Computed values

Formula & Space group & System & experiment & Method & Remark & Result \\
\hline
ordered W0.5Mo1.5Nb & Amm2 & - & - & r²SCAN & - & electron-phonon coupling constant λ 0.252; electrons' mean free path at 300 K 17.98 nm \\
Ba2LaNbO6 & I4/m & +1.6% uniaxial strain along [100] & - & HSE06 & without LO-TO splitting & highest zone-center phonon 781 cm⁻¹ \\
Pd2PtTi & P4/mmm & at the lattice parameters of HfPtPd2 & - & HSEsol+SOC & - & density of states within about 0.2 eV of the Fermi level 0.238 states/eV per atom; mean Fermi velocity 3.461 10⁵ m/s \\
Al2Sc2InYN6 & Cm & - & - & PBEsol & - & volume 11 Å³ per atom \\
In5AlGa2N8 & Cm & - & - & r²SCAN & - & formation energy -0.4 eV per atom \\
CaSn2Se3 & Immm & - & - & HSE06 & - & calculated band gap 0.8 eV \\
Pd3NiZn2 & P4/mmm & - & - & PBEsol+DMFT & - & calculated band gap 0.0 eV \\
NbHfZr2Se8 & C2/m & - & - & optPBE-vdW & - & volume 25 Å³ per atom \\
Cu3K2CsAs2 & R-3m & - & - & r²SCAN & - & lattice constant a 5.856 Å; lattice constant c 20.99 Å; density 4.407 g/cm³; mean distance to the nearest neighbour 2.777 Å; shortest distance from Cu to its first shell of neighbours 2.336 Å; longest distance from Cu to its first shell of neighbours 2.336 Å \\
AgCsC2 & P4_2/mmc & - & - & PBEsol & - & volume 29 Å³ per atom \\
GaHfGe & Imma & - & - & r²SCAN & - & density 10.09 g/cm³; mean distance to the nearest neighbour 2.658 Å; lattice constant a 4.918 Å; lattice constant b 6.010 Å; lattice constant c 7.147 Å; mean distance from the Ge site to its 6 nearest neighbours 2.757 Å \\
BiZnCsF6 & P312 & under biaxial strain of -1.5% in the (10-10) plane & - & MACE-MPA-0 (machine-learned potential) & - & energy relative to the unstrained cell 0.871 meV/atom; mean in-plane stress, positive in tension -0.408 GPa \\
ordered In0.5Ga0.5S & Pmn2_1 & [010] axis strained uniaxially by -1.6% & - & PET-OMat-S (machine-learned potential) & doubtful: it relaxed to a cell whose proportions differ from the given one's by over 8% & mean lattice thermal conductivity at 300 K 6.580 W/(m K); mean lattice thermal conductivity at 300 K with a single isotope of each element 6.608 W/(m K) \\
ZrHf2C2N & I4mm & - & - & PET-OMAD-S (machine-learned potential) & without LO-TO splitting & highest zone-center phonon 615 cm⁻¹ \\
ordered In0.25Ga0.75Sb & P-43m & - & - & r²SCAN & - & density 5.540 g/cm³; mean distance to the nearest neighbour 2.689 Å; lattice constant a 6.241 Å; mean distance from the Sb site to its 4 nearest neighbours 2.703 Å \\
SnCu6TeSe4S4 & Imm2 & - & - & r²SCAN & - & formation energy -0.2 eV per atom \\
AgMoZr2 & P4/mmm & - & - & r2SCAN+SOC & - & formation energy -0.1 eV per atom \\
AlRuNb & P-6m2 & - & - & PBEsol & - & volume 15 Å³ per atom \\
Na4BaAs2 & R-3m & - & - & SG4 & - & formation energy -0.5 eV per atom \\
Ga2Al5P4Sb3 & R3m & - & - & rev-vdW-DF2 & doubtful: it includes the strain energy of another functional's geometry & formation energy -0.3 eV per atom \\
ReTa & Pm-3m & - & - & r²SCAN & - & calculated band gap 0.0 eV \\
AlCdPSe & R3m & - & - & PBEsol & - & formation energy -0.5 eV per atom \\
SnPd2Li & Fm-3m & - & - & optB86b-vdW & - & calculated band gap 0.0 eV \\
Mg2SrP2O8 & R-3 & at the lattice parameters of BaMg2P2O8 & - & HSE06 & - & calculated smallest direct gap 7.045 eV \\
W2B & I4/mcm & +1.5% biaxial strain in the (110) plane & unstrained W2B (I4/mcm): volume 12.26 Å³/atom (diffraction) & OFR2 & - & volume 12 Å³ per atom \\
GaB2NP2 & P3m1 & - & - & LDA & - & volume 12 Å³ per atom \\
ordered In0.125Ga0.125Al0.75N & P3m1 & - & - & r²SCAN & - & lattice constant a 3.164 Å; lattice constant c 20.54 Å; density 4.276 g/cm³; mean distance to the nearest neighbour 1.906 Å \\
Ti4N3 & Cmmm & -2.25% strain along [010], no Poisson relaxation & - & r²SCAN & - & density of states within about 0.2 eV of the Fermi level 0.483 states/eV per atom; energy relative to the unstrained cell 7.395 meV/atom; uniaxial stress, positive in tension -10.22 GPa \\
GaY3Se2 & Immm & - & - & HSE03 & - & calculated band gap 0.0 eV \\
SrH2SeS & P3m1 & - & - & LDA & - & energy of mixing from SrH2S2 and SrH2Se2 in the P-3m1 structure 0.940 meV/atom \\
Bi2Mn & Pnnm & - & - & HSE06 & not the ground state; doubtful: it relaxed to a cell whose proportions differ from the given one's by over 8% & calculated band gap 0.0 eV \\
GaNaFr2Cl5F & I4mm & - & - & N12 & - & electron effective mass 0.50 electron masses \\